Computed values

[G0W0 with spin-orbit coupling] BiInSe3 in R3m: computed band gap = 0.75 eV [expt.: BiInSe3 (alloy, R-3m): band gap 0.85 eV (film, optical)]
[r2SCAN+rVV10] HgZn2Be2S5 in C2: net magnetization = 0.00 μB/atom
[r2SCAN+U] MgNi2O3 in Immm, (103) surface: valence band maximum below the vacuum level = 5.10 eV
[r2SCAN+rVV10] TlPO4 in I4_1/amd: average volume per atom = 11.9 Å3/atom [expt.: TlPO4 (Cmcm): volume 12.73 Å³/atom (diffraction)]
[r2SCAN meta-GGA] Y3BiO6 in Ia-3, (111) surface: valence band maximum below the vacuum level = 4.76 eV
[r2SCAN+D4] VMoO5(OH) in P-1: heat of formation = -2.05 eV/atom
[r2SCAN meta-GGA] Ba3Pd2 in R-3: net magnetization = 0.00 μB/atom
[r2SCAN+rVV10] Na2HgF4 in Fd-3m: heat of formation = -2.36 eV/atom
[r2SCAN meta-GGA] K2NaSbO4 in P2/c: D_calc = 4.03 g/cm3, energy relative to competing phases = 23 meV/atom, cohesion energy = 3.83 eV/atom
[GW (G₀W₀@r2SCAN)] Na10TaGaP6 in Cm: computed band gap = 2.28 eV
[HSE06 hybrid DFT] KCuS4 in C2/c: average volume per atom = 25.0 Å3/atom
[r2SCAN meta-GGA] HfFeCo in Imma: largest atomic magnetic moment = 2.51 μ_B, volume magnetization μ0M = 0.80 T, magnitude of the spin polarization at the Fermi level = 32 %, energy advantage of parallel spin alignment over the best alternative arrangement = 58 meV per magnetic atom
[r2SCAN meta-GGA] TiZn16Sn7Si8As32(110) surface in P-4: specific surface energy = 0.71 J/m^2
[B3LYP] Cu16OsSi7O24 in Pm: heat of formation = -1.56 eV/atom
[DD-r2SCANH with spin-orbit coupling] Tl2ZrO5 in Pnma: smallest vertical gap relative to the band gap Eg, both from DD-r2SCANH = 0.19 eV
[r2SCAN+U] WSi2O6 in Pbcn: average volume per atom = 11.9 Å3/atom
[r2SCAN meta-GGA] Pd2TaGa in Fm-3m: heat of formation = -0.36 eV/atom
[r2SCAN meta-GGA] Mo36B36H in I-4m2, spin-restricted: heat of formation = -0.50 eV/atom
[r2SCAN meta-GGA] BiCuBr4 in P-1, (1-10) surface: specific surface energy = 0.12 J/m^2
[r2SCAN meta-GGA] Sc4Ta3C7 in R-3m: net magnetization = 0.00 μB/atom
[r2SCAN+rVV10] Sm3Ru2In(132) surface in Cmcm (remark: perhaps lowered by a distortion): specific surface energy = 1.18 J/m^2
[HSE06 hybrid DFT] Mg3In2AlP3Se3 in Pmn2_1: computed smallest direct band-gap energy Eg,dir = 2.62 eV
[r2SCAN+rVV10] MgAl2Se4(100) surface in I-4: valence band maximum below the vacuum level = 6.20 eV
[a learned potential, on slabs that it relaxed and DFT didn't] CuMg2AlSe4 in I-42m: Wulff-averaged surface energy from slabs optimized by a machine learning interatomic potential without DFT relaxation = 0.64 J/m^2, area fraction of the dominant facet family in the Wulff shape (MLIP-relaxed slabs, no DFT relaxation) = 40 %, flatness of the Wulff construction from slabs optimized with a machine-learned interatomic potential and not with DFT = 1, Wulff shape elongation (MLIP-relaxed slabs, no DFT relaxation) = 1.15, equilibrium morphology sphericity (slabs optimised by ML potential, not by DFT) = 0.93
[r2SCAN+rVV10] Ti3O4(100) surface in Pm-3m: specific surface energy = 1.30 J/m^2
[r2SCAN meta-GGA] TiO(110) surface in Pm-3m: E_vac − EF = 2.65 eV [expt.: TiO (phase not stated): work function 4.7 eV (photoemission spectroscopy)]
[r2SCAN+U+rVV10] Na2Li3Fe5O10 in R-3m: heat of formation = -1.87 eV/atom
[r2SCAN meta-GGA] Hf2BTe MAX phase: surface energy weighted by Wulff facet area fractions = 1.35 J/m^2, Wulff area ratio A_{hkl}/A_total for the dominant form = 41 %, Wulff shape flatness = 1.25, degree of elongation of the equilibrium particle shape = 1, particle sphericity from the Wulff construction = 0.91, nanoparticle formation energy (size 5 nm) = -0.657 eV/atom
[r2SCAN+U] Ca3Fe2Si3O12 in Ia-3d, neutral O vacancy (V(O)): total magnetic moment difference (cell with one vacancy minus perfect cell) = 2 μ_B
[r2SCAN meta-GGA] BaSc8As4Se6 in P2_1/m: net magnetization = 0.00 μB/atom
[r2SCAN meta-GGA] InHf4S8 in R-3m: average volume per atom = 23.9 Å3/atom
[r2SCAN meta-GGA] Mn2Pd in Immm: G = 56 GPa, Young's modulus (Y) = 144 GPa